Within PBEsol, Li2SiSSe2 (Imm2) is found to have a CBM effective mass of 0.44 mₑ.

hexagonal close-packed Ti (under uniaxial strain of -1.6% in the [1-100] direction) was studied in PBEsol, where its average transverse strain equals 0.500 %.

Zr2PdSb3 (P-4m2) was studied in PBEsol, where its basal-plane ρ_e-ph at 300 K equals 28.13 micro-ohm cm, its e-ph resistivity at 300 K (I ∥ c) equals 185.0 micro-ohm cm, its λ_e-ph equals 0.454 and its electronic MFP λ_e (T = 300 K) equals 5.503 nm.

Ag2CdSiSe2S2 (Pc) was studied in AM05, where its CBM effective mass equals 0.14 mₑ.

fluorite-type SrCl2 was studied in PBEsol, where its volume per atom equals 27.6 Å^3/atom. Measurements on it find a volume of 28.23 Å³/atom (diffraction).

Within r2SCAN, Sc2NiPtSb2 (P-4m2) is found to have a crystal density of 8.063 g cm⁻³, an average nearest-neighbour interatomic distance of 2.672 Å, an average nearest-neighbor distance around Pt (CN = 8) of 2.733 Å and an average nearest-neighbor distance around Ni (CN = 8) of 2.664 Å.

Within r2SCAN, ordered Mg0.75Zn0.25SiAs2 (P1) is found to have a crystal density of 3.836 g cm⁻³, an average nearest-neighbour interatomic distance of 2.401 Å, an a-axis lattice constant of 6.575 Å, a unit-cell parameter b of 6.833 Å, a lattice parameter c of 8.191 Å and an average nearest-neighbor distance around Mg (CN = 4) of 2.603 Å.

Within PBEsol, epsilon-Mn4N is found to have a volume per atom of 10.0 Å^3/atom. When it is measured, the volume is 11.57 Å³/atom (diffraction).

Within r2SCAN, ZrIr2Zn (P4/mmm) (remark: without LO-TO splitting) is found to have a highest phonon wavenumber at q = 0 (without LO–TO splitting) of 221 1/cm.

ScTaB4 (P6/mmm) was studied in r2SCAN+SOC, where its E_f equals -0.94 eV atom⁻¹.

Within r2SCAN, Ba2Cu3AgO4 (C2/m) is found to have a distance from silver to the closest atom in its first coordination shell of 2.094 Å and a longest Ag bond length in the first coordination shell of 2.094 Å.

Within LMBJ, BeO2 (Pa-3) is found to have a CBM effective mass of 1.83 mₑ.